Calculated properties

DFT (r2SCAN) predicts that AlBP2 [P3m1] has a formation energy of -0.31 eV/atom.
DFT (LDA) predicts that BaScIr6Si4 [P6/mmm] (remark: doubtful: it includes the strain energy of another functional's geometry) has a formation energy of -0.71 eV/atom.
MACE-MPA-0 (machine-learned potential) predicts that HTaO3 [R-3c] has a formation energy of -2.21 eV/atom.
DFT (r2SCAN) predicts that spinel cadmium aluminum oxide has a formation energy of -2.74 eV/atom. In experiments on it, the formation enthalpy is -1917 kJ/mol (298 K, Kubaschewski's thermochemical tables).
rSCAN predicts that Ba2TaOsO6 [P4/mmm] (remark: doubtful: it includes the strain energy of another functional's geometry) has a formation energy of -2.65 eV/atom.
DFT-PBE gives ZrV3Ru2B [Fd-3m] a formation energy of -0.09 eV/atom.
PBE+U predicts that NaCr3F10 [Fdd2] has a formation energy of -3.05 eV/atom.
DFT (LDA) gives layered LiMoO2 [R-3m] (remark: doubtful: it includes the strain energy of another functional's geometry) a formation energy of -2.22 eV/atom.
LAK predicts that ordered Ta0.75Nb0.25Ir2 [P3m1] (remark: doubtful: it includes the strain energy of another functional's geometry) has a formation energy of -0.35 eV/atom.
DFT-PBEsol predicts that ordered Si0.5Ge0.5 [R3m] has a formation energy of 0.02 eV/atom.
DFT (LDA) predicts that ReSeTe [P-6m2] (remark: doubtful: it includes the strain energy of another functional's geometry) has a formation energy of 0.07 eV/atom.
DFT (LDA) gives Zr3S2Se4 [P-3m1] (remark: doubtful: it includes the strain energy of another functional's geometry) a formation energy of -1.45 eV/atom.
DFT (r2SCAN) gives W3HfSe6Te2 [P-6m2] (remark: doubtful: it includes the strain energy of another functional's geometry) a formation energy of -0.62 eV/atom.
DFT-PBEsol predicts that HfZr2Al2N5 [R-3m] has a formation energy of -1.58 eV/atom.
MACE-MPA-0 (machine-learned potential) gives CuIn [R-3m] a formation energy of 0.17 eV/atom.
SCAN gives Ru2Ir3Si10 [I4/mmm] (remark: doubtful: it includes the strain energy of another functional's geometry) a formation energy of -0.47 eV/atom.